Simulation summary

crystal; symmetry; system; method; remark; result; lab value
monoclinic Cd2Sn2As2BiSb; C2, #5; +1.2% uniaxial strain along [100]; PBE0; -; V/N 32.2 Å^3/atom; -
ZnGePAs; Cc; -; DFT (LDA); -; hole effective mass mh* harmonically averaged over directions 0.105 mₑ; -
Al6BP7; R3m; -; DFT-r2SCAN; without LO-TO splitting; highest Γ-point phonon frequency 710 1/cm; -
monoclinic K2N2Cl; C2/m, #12; -; DFT (LDA); -; DOS within ~0.4 eV of EF 0.490 states/eV per atom; -
orthorhombic Ca2Mg2SeS3; Amm2, #38; -; DFT-r2SCAN; doubtful: the cell and its end members may not have kept one structure; mixing enthalpy with respect to Cmcm CaMgS2 and Cmcm CaMgSe2 9.039 meV/atom; -
rhombohedral Be3CdS3Se; R3m, #160; on the lattice of Be3ZnS3Se; SOGGA11-X; -; calculated lowest direct band-gap energy E_dir 4.336 eV; -
Ca6GeO8; Fm-3m; -; PET-OMat-S+D3(BJ) (machine-learned potential); -; bulk modulus B0 109 GPa; -
orthorhombic intermetallic MoPd3; Pmmn, #59; -; DFT-r2SCAN; -; lowest zone-centre optic mode frequency (negative when imaginary) 104.1 1/cm; -
AlVO4; Cmcm; -; DFT-PBEsol; without LO-TO splitting; highest Γ-point phonon frequency 973 1/cm; -
monoclinic CuF3 (copper fluoride); C2/m, #12; -; rVV10; without LO-TO splitting; highest Γ-point phonon frequency 472 1/cm; -
Fr4AuBr3; Cmmm; -; MS0; -; hole effective mass mh* harmonically averaged over directions 1.735 mₑ; -
hexagonal VCoGe (vanadium cobalt germanide); P6_3/mmc, #194; -1.6% biaxial strain in the (0001) plane; PET-OMAD-S (machine-learned potential); -; V/N 11.9 Å^3/atom; -
rhombohedral Ta2C (tantalum carbide); R-3m, #166; -; AM05; -; V/N 13.7 Å^3/atom; Ta2C (P-3m1): volume = 13.77 Å³/atom (293 K, diffraction)
Ba2PSbO6; Fm-3m; -; DFT-r2SCAN; without LO-TO splitting; highest Γ-point phonon frequency 693 1/cm; -
monoclinic Sc2Se3 (scandium selenide); P2_1/m, #11; -; DFT-PBEsol; -; "hole effective mass mh* harmonically averaged over directions 0.350 mₑ; Hill-averaged shear modulus GH 25.09 GPa; VRH Young's modulus 62.97 GPa; Hill-averaged Poisson ratio 0.255; aggregate compressional wave velocity VP 4.079 km/s; transverse acoustic velocity vT in polycrystalline form 2.340 km/s"; -
tetragonal AlSi5Mo2Ru4; I4/mmm, #139; -; DFT-r2SCAN; -; V/N 12.9 Å^3/atom; -